Calculations on anhydrite II (calcium sulfate) with PET-OMat-S (machine-learned potential) yield a cell volume per atom of 13.2 A^3/atom. Experimentally, CaSO4 (Cmcm) has a volume of 12.73 Å³/atom (diffraction).

With GLLB-SC, we obtain for ordered Ga₀.₅Al₀.₅As (C222, #21) (biaxially strained by +3% in the (010) plane, cell otherwise fixed) a theoretical E_gap of 1.09 eV.

With PW91, we obtain for VMnNiSi (F4̄3m, #216) (pressure: 16 GPa) a net magnetic moment μ of 0.23 μB/atom.

Calculations on CuPbAs (P4₂/mmc, #131) with PBEsol yield a softest optical mode frequency at q = 0 (negative if unstable) of -83.24 cm-1.

With PBE, we obtain for Bi₃InN₄ (Pm3̄m, #221) a density of states within about 0.2 eV of the Fermi energy of 0.195 states/eV per atom.

Calculations on ordered Zr₀.₈Ti₀.₂N (C2/m, #12) (under biaxial strain of +3% in the (001) plane) with PBE yield a maximum distance from Ti to its first-shell neighbors of 2.287 Å and an ε⊥ (normal to the (001) plane) of -1.778 %.

Calculations on 4H-SiC (P63mc) (+2% biaxial strain in the (11-20) plane) with PBE yield an effective mass of electrons of 0.36 m_e. Experiment gives unstrained SiC (4H, P63mc) an electron mass of 0.36 m_e (300 K).

Calculations on GaB₃N₃As (Cm, #8) (pressure: 3 GPa) with HSE06@PBE yield a theoretical smallest direct gap of 1.227 eV.

Calculations on Ga₂AlAsSb₂ (Imm2, #44) (shear strain of +4.5% between the [001] and [100] directions) with PBE (remark: doubtful: the gap is so narrow that the bands may be crossed or inverted) yield a theoretical E_gap of 0.06 eV.

Calculations on TaPF (Cmmm, #65) with LDA yield a density of states within about 0.2 eV of the Fermi energy of 0.420 states/eV per atom.

Calculations on ordered KCl₀.₅Br₀.₅ (R3̄m, #166) (under biaxial strain of +1.5% in the (0001) plane) with PBE (remark: without LO-TO splitting) yield an ω_max(Γ) of 140 cm-1.

With GW (G0W0 from PBE), we obtain for ordered In₀.₂₅Ga₀.₇₅N (P3m1, #156) (under biaxial strain of +0.5% in the (0001) plane) a theoretical smallest direct gap of 1.225 eV. In experiments on In0.25Ga0.75N (alloy, wurtzite, P63mc), the band gap is 2.71 eV (film, spectroscopic ellipsometry).

With PBE, we obtain for MgBe2Zn3Se6 (P31m) a hole effective mass (harmonic mean over directions) of 0.387 m_e.

With PBE, we obtain for Hf₂Ti₂CN₃ (Cm, #8) a cell volume per atom of 10.9 A^3/atom.

Calculations on a 2D slab of NbWS₄ (+1% equibiaxial in-plane strain) with LDA yield a theoretical E_gap of 0.00 eV.

With PBEsol, we obtain for PtNi₃Ge₄ (P4/mmm, #123) a density of states within about 0.2 eV of the Fermi energy of 0.531 states/eV per atom.

Calculations on Mg₄Ag₃Au (Im3̄m, #229) (under biaxial strain of -2.25% in the (001) plane) with r2SCAN yield a theoretical E_gap of 0.00 eV.

With revPBE+D3(BJ), we obtain for InAlPSb (Pmm2, #25) (biaxially strained by +2% in the (001) plane, cell otherwise fixed) a softest optical mode frequency at q = 0 (negative if unstable) of 62.04 cm-1.

Calculations on Co₂Ni₂GeSi₃ (Pm, #6) (under biaxial strain of -0.5% in the (001) plane) with vdW-DF yield a cell volume per atom of 13.0 A^3/atom.

Calculations on Nb₃Sb (Pm3̄n, #223) (biaxially strained by +2% in the (111) plane, cell otherwise fixed) with r2SCAN yield a density of states within about 0.2 eV of the Fermi energy of 0.554 states/eV per atom, an E(ε) − E(0) of 17.66 meV atom⁻¹ and a half-trace of the in-plane stress tensor (compression negative) of 7.315 GPa.

With PBE0@PBE, we obtain for Li₂NbSbO₆ (R3, #146) a theoretical smallest direct gap of 5.447 eV.

With HSE06@PBE, we obtain for AlB3N3As (Imm2) a theoretical smallest direct gap of 2.931 eV.

Calculations on hexagonal close-packed lutetium with PBEsol yield a ρ0λ within the basal plane of 13.49 10⁻¹⁶ Ω m² and a ρλ figure of merit for c-axis transport of 5.814 10⁻¹⁶ Ω m².

With PBEsol, we obtain for bcc indium a density of states within about 0.2 eV of the Fermi energy of 0.470 states/eV per atom, a ⟨vF⟩ of 14.89 10⁵ m/s, a C11 of 41.72 GPa, a C12 of 44.97 GPa and a C44 of 10.71 GPa.

With r2SCAN, we obtain for Hf2TiCN2 (P-3m1) a theoretical density of 11.00 g/cc, an average nearest-neighbor distance of 2.225 Å, an a-axis lattice constant of 3.174 Å, a lattice constant c of 7.697 Å and a mean bond length between the Ti site and its 6 nearest neighbours of 2.189 Å.

With PBEsol, we obtain for cubic K2SnBr6 (Fm-3m) (+1.6% biaxial strain in the (001) plane) a cell volume per atom of 32.8 A^3/atom.

Calculations on MgCdZn₂O₄ (P4/mmm, #123) with LDA yield a cell volume per atom of 10.3 A^3/atom.

Calculations on CrFe₃O₆ (R3, #146) with PBE+U yield a largest on-site spin moment of 4.260 μB.

With HSE06, we obtain for Cd₃SSeTe (P3m1, #156) a theoretical smallest direct gap of 0.868 eV.

Calculations on K2NiF4-type Ba₂ZrO₄ ([110] axis strained uniaxially by -1.5%) with PBE yield an a-axis lattice constant of 4.203 Å, a lattice constant c of 13.62 Å, a theoretical density of 5.934 g/cc, an average nearest-neighbor distance of 2.273 Å, a shortest Zr nearest-neighbour distance of 2.101 Å and a maximum distance from Zr to its first-shell neighbors of 2.135 Å. In the lab, unstrained Ba2ZrO4 (I4/mmm) shows a = 4.205, c = 13.587 Å (diffraction).

With PBEsol, we obtain for MgAgAs-type ScAuSn (under uniaxial strain of +3% in the [001] direction, other dimensions fixed) a softest optical mode frequency at q = 0 (negative if unstable) of 149.2 cm-1.

Calculations on Cr2SeTe (P4mm) (+0.8% uniaxial strain along [100]) with rev-vdW-DF2 yield a density of states within about 0.2 eV of the Fermi energy of 0.774 states/eV per atom, a ⟨vF⟩ of 2.223 10⁵ m/s, a spin polarization P close to the Fermi level of 46.10 %, a largest on-site spin moment of 0.391 μB, an E(ε) − E(0) of 0.109 meV atom⁻¹ and a σ (uniaxial, tension positive) of 0.095 GPa.